Calculated properties

r²SCAN+D3(BJ) run on orthorhombic C6H10N2O4 (Ibam, No. 72) (remark: doubtful: two programs disagree under rVV10) finished: lattice constant c = 6.768 Å [expt.: a = 8.251, b = 12.409, c = 7.026 Å (293 K, diffraction, on the paper's own axes)]
r2SCAN run on tetragonal La2NiAl4Ge2 (I4/mmm, No. 139), +1.2% biaxial strain in the (100) plane finished: lattice constant c = 20.21 Å, volumetric mass density = 5.318 g cm⁻³, average nearest-neighbor distance ⟨dNN⟩ = 2.687 Å, minimum first-shell coordination distance d_min of La = 3.080 Å, distance from lanthanum to the furthest atom in its first coordination sphere = 3.300 Å, strain along the (100) plane normal = -0.694 %
r2SCAN run on tetragonal Sr4Zn (I4/mmm, No. 139), +1.2% biaxial strain in the (100) plane finished: lattice constant c = 27.63 Å, volumetric mass density = 3.027 g cm⁻³, average nearest-neighbor distance ⟨dNN⟩ = 3.666 Å, minimum first-shell coordination distance d_min of Zn = 3.420 Å, distance from zinc to the furthest atom in its first coordination sphere = 3.420 Å, strain along the (100) plane normal = -0.237 %
r2SCAN run on rhombohedral In6GaN7 (R3, No. 146), +2.4% uniaxial strain along [1-100] finished: lattice constant c = 8.508 Å, volumetric mass density = 6.727 g cm⁻³, average nearest-neighbor distance ⟨dNN⟩ = 2.094 Å, minimum first-shell coordination distance d_min of Ga = 1.974 Å, distance from gallium to the furthest atom in its first coordination sphere = 1.991 Å, strain averaged over the two transverse directions = -0.746 %
HSE06 run on rhombohedral Ba2LaRuO6 (R-3, No. 148), -1.6% uniaxial strain along [1-100] finished: lattice constant c = 14.86 Å, volumetric mass density = 6.544 g cm⁻³, average nearest-neighbor distance ⟨dNN⟩ = 2.152 Å, minimum first-shell coordination distance d_min of O = 1.949 Å, distance from oxygen to the furthest atom in its first coordination sphere = 1.951 Å, strain averaged over the two transverse directions = 0.754 %
HSE06 run on SiGe (P-4m2), +0.5% biaxial strain in the (100) plane finished: lattice constant c = 11.13 Å, volumetric mass density = 3.890 g cm⁻³, average nearest-neighbor distance ⟨dNN⟩ = 2.394 Å, minimum first-shell coordination distance d_min of Ge = 2.405 Å, distance from germanium to the furthest atom in its first coordination sphere = 2.444 Å, strain along the (100) plane normal = -0.199 %
r2SCAN run on tetragonal Nb5Ge3, +0.5% biaxial strain in the (100) plane finished: lattice constant c = 12.09 Å, volumetric mass density = 8.372 g cm⁻³, average nearest-neighbor distance ⟨dNN⟩ = 2.634 Å, minimum first-shell coordination distance d_min of Ge = 2.543 Å, distance from germanium to the furthest atom in its first coordination sphere = 3.022 Å, strain along the (100) plane normal = -0.301 % [expt.: unstrained Nb5Ge3 (W5Si3 type, I4/mcm): a = 10.146, c = 5.136 Å, density 8.55 g/cm³ (X-ray density)]
PBEsol run on LaCdPS (R-3m) (remark: doubtful) finished: lattice constant c = 33.32 Å
r2SCAN run on In5CN4 (I4/m), +1.5% biaxial strain in the (110) plane finished: lattice constant c = 4.756 Å, volumetric mass density = 8.114 g cm⁻³, average nearest-neighbor distance ⟨dNN⟩ = 2.312 Å, minimum first-shell coordination distance d_min of C = 2.334 Å, distance from carbon to the furthest atom in its first coordination sphere = 2.378 Å, strain along the (110) plane normal = -1.168 %
HSE06+D3 run on β-GaS (P63/mmc), +0.75% uniaxial strain along [11-20] finished: lattice constant c = 15.80 Å, volumetric mass density = 3.824 g cm⁻³, average nearest-neighbor distance ⟨dNN⟩ = 2.327 Å, minimum first-shell coordination distance d_min of S = 2.327 Å, distance from sulfur to the furthest atom in its first coordination sphere = 2.332 Å, strain averaged over the two transverse directions = -0.081 % [expt.: unstrained GaS (2H hexagonal (beta), P63/mmc): a = 3.587, c = 15.504 Å (X-ray diffraction); unstrained GaS (hexagonal, P63/mmc): density 3.75 g/cm³]
r2SCAN run on rhombohedral GaCoF6 (R-3, No. 148) (remark: doubtful: two programs disagree under PBEsol) finished: lattice constant c = 13.23 Å, average nearest-neighbor distance ⟨dNN⟩ = 1.899 Å
r2SCAN run on rhombohedral GaAl4N2P3 (R3m, No. 160), -1.6% biaxial strain in the (10-10) plane finished: lattice constant c = 43.47 Å, volumetric mass density = 3.099 g cm⁻³, average nearest-neighbor distance ⟨dNN⟩ = 2.085 Å, minimum first-shell coordination distance d_min of N = 1.851 Å, distance from nitrogen to the furthest atom in its first coordination sphere = 2.183 Å, strain along the (10-10) plane normal = 1.310 %